Simulation summary

PBEsol gives the (110) surface of zinc-blende SiGe (F-43m) (17.6 Å film, hydrogen-capped) a calculated smallest direct gap of 0.734 eV.

r2SCAN+rVV10 predicts that a two-dimensional crystal of SnGeSe₂ (Pmc2₁) (number of layers: 1) has a calculated smallest direct gap of 1.385 eV.

PBE gives the (010) surface of Sr3P4 (Fdd2) (12.9 Å film) a calculated smallest direct gap of 0.948 eV.

PBE0@PBE predicts that scheelite HfGeO₄ (001) (10.6 Å thick film) has a calculated smallest direct gap of 6.356 eV.

LAK gives wurtzite MgTe (10-10) (P6₃mc) (7.9 Å thick film) a calculated smallest direct gap of 3.208 eV. Measurements on bulk MgTe (β, wurtzite, P63mc) find a band gap of 3.49 eV (direct).

r2SCAN predicts that SiO₂ (010) (Pna2₁) (14.2 Å thick film) has a calculated smallest direct gap of 4.543 eV. Measurements on bulk SiO2 (P42/mnm) find an optical gap of 8.75 eV (single crystal, 290 K, optical absorption threshold).

HSE06 predicts that B1 BaS (110) (6.7 Å thick film) has a calculated smallest direct gap of 2.019 eV. As measured, bulk BaS (NaCl type, Fm-3m) has a smallest direct gap of 3.94 eV (single crystal, 2 K, direct gap at X point).

PBEsol gives CuAgS (100) (Cmcm) (3.9 Å thick film) a calculated smallest direct gap of 2.488 eV. Experiment gives bulk CuAgS (room-temperature orthorhombic (beta), Cmc21) a band gap of 1.25 eV (powder, 300 K, diffuse reflectance).

RPBE gives cubic GaAs (remark: doubtful: the gap is so narrow that the bands may be crossed or inverted) a calculated smallest direct gap of 0.044 eV. When GaAs (F-43m) is measured, the band gap is 1.43 eV (zincblende).

PBE+D3 gives K3P (P63/mmc) a calculated smallest direct gap of 0.289 eV.

PBE predicts that ZnBeS₂ (11-20) (R3m) (9.0 Å thick film) has a calculated smallest direct gap of 3.122 eV.

PBEsol gives SnZnN₂ (11-20) (R3m) (10.2 Å thick film) (remark: doubtful: the gap is so narrow that the bands may be crossed or inverted) a calculated smallest direct gap of 0.196 eV.

HSE06@PBE gives a two-dimensional crystal of MoWS₄ (Cm) (2-layer stack) a calculated smallest direct gap of 2.222 eV. When bulk Mo0.5W0.5S2 (alloy, P63/mmc) is measured, the smallest direct gap is 1.86 eV (300 K, A exciton transition energy, exciton binding not added).

LDA predicts that Cd₃ZnSe₄ (I-42m) has a calculated smallest direct gap of 0.509 eV.

LDA gives 4H-SiC (10-10) (P6₃mc) (5.3-Å-thick slab passivated with hydrogen) a calculated smallest direct gap of 3.101 eV. Experiment gives bulk SiC (3C, F-43m) a smallest direct gap of 6.0 eV (298 K).

rSCAN predicts that MgPbSSe (11-20) (R3m) (8.0 Å thick film) has a calculated smallest direct gap of 2.213 eV.

PBEsol gives chalcopyrite GaCuSe₂ (110) (5.9 Å thick film) a calculated smallest direct gap of 0.888 eV. When bulk GaCuSe2 (I-42d) is measured, the band gap is 1.65 eV (optical absorption).

LDA (VWN) predicts that a sheet of BN (P-6m2) (3 layers) has a calculated smallest direct gap of 4.373 eV. In experiments on BN (hexagonal (layered), P63/mmc), the smallest direct gap is 6.42 eV (film, 300 K, photocurrent excitation spectroscopy).

HSE06@PBE predicts that Pb₃SSeTe (P3m1) has a calculated smallest direct gap of 0.618 eV.

r2SCAN+D3(BJ) predicts that a thin film exposing the (101) face of Bi₂O₂Te (thickness t ≈ 8 Å (ordered-cell indices), Sb substitution at the outermost Bi sites) has a calculated smallest direct gap of 1.432 eV.

HSE06+D3(BJ) gives HgZnSTe (11-20) (P3m1) (8.6 Å thick film) a calculated smallest direct gap of 2.016 eV.

WC predicts that zinc-blende InP (110) (F-43m) (10.5 Å thick film) has a calculated smallest direct gap of 0.991 eV. In the lab, bulk InP (zincblende, F-43m) shows a band gap of 1.42 eV.

HSEsol gives ZnHgS₂ (11-20) (P3m1) (3.9 Å thick film) a calculated smallest direct gap of 3.227 eV.

HSE06+D3(BJ)-ATM gives chalcopyrite-type NaPN₂ (110) (10.5 Å thick film) a calculated smallest direct gap of 4.602 eV.